DFT results

Crystal & Space group & Case & Theory & Remark & Result & measured \\
\hline
Co2B & I4/mcm & - & DFT (PBEsol) & - & formation energy -0.3 eV/atom & - \\
BiSbTe3 & P2_1/m & 2D slab, 2 ML & PBE+D3(BJ) & - & cleavage energy 0.5 J/m2 & - \\
LiCaMg2(1 1 0) slab & P4/mmm & d_slab = 10.2 Å & DFT (PBEsol) & - & calculated band gap 0.0 eV & - \\
PbCdTe2 & R-3m & Sb dopant on a Te site, 1 in every 14 substituted & DFT (PBE) & - & substitution energy 1.1 eV & - \\
Au4Ag(0 0 1) slab & C2/m & d_slab = 12.3 Å & DFT (PBEsol) & - & density of states within about 0.2 eV of the Fermi level 0.292 states/eV per atom & - \\
TaMoS2Te2 & P-6m2 & neutral Te-on-Ta antisite, 24-atom supercell, elemental reference states & PBE+D3(BJ) & - & formation energy 4.7 eV & - \\
WMoGe2Si2 & P4mm & Nb dopant on a W site, 1 in every 4 substituted & DFT (PBE) & - & substitution energy -0.8 eV & - \\
Ti2AlC MAX phase & P63/mmc & - & DFT (PBE) & - & lattice constant a 3.067 Å; lattice constant c 13.74 Å; density 3.998 g/cm³; mean distance to the nearest neighbour 2.305 Å; shortest distance between two atoms 2.109 Å & a = 3.063, c = 13.645 Å (powder, X-ray diffraction), density = 4.1 g/cm³ (211 MAX phase) \\
Co3Ge2(11-20) slab & P-6m2 & d_slab = 5.8 Å & DFT (PBE) & - & work function 4.6 eV & - \\
Ge2Si & P3m1 & neutral Ge vacancy (site 7 of 8), 48-atom supercell & PBE0 & doubtful: the moment doesn't fit the electron count, so bands are partly filled on this k-mesh & calculated gap between filled and empty levels 0.000 eV; net spin moment of the cell 1 μB; largest spin moment on one atom 0.181 μB & - \\
Sc2TiSiO7(0 1 0) slab & Cm & d_slab = 8.7 Å & SevenNet-l3i5 (machine-learned potential) & - & surface energy 1.2 J/m2 & - \\
PbAs2O6 & P-31m & - & SevenNet-0 (machine-learned potential) & - & bulk modulus 104 GPa & - \\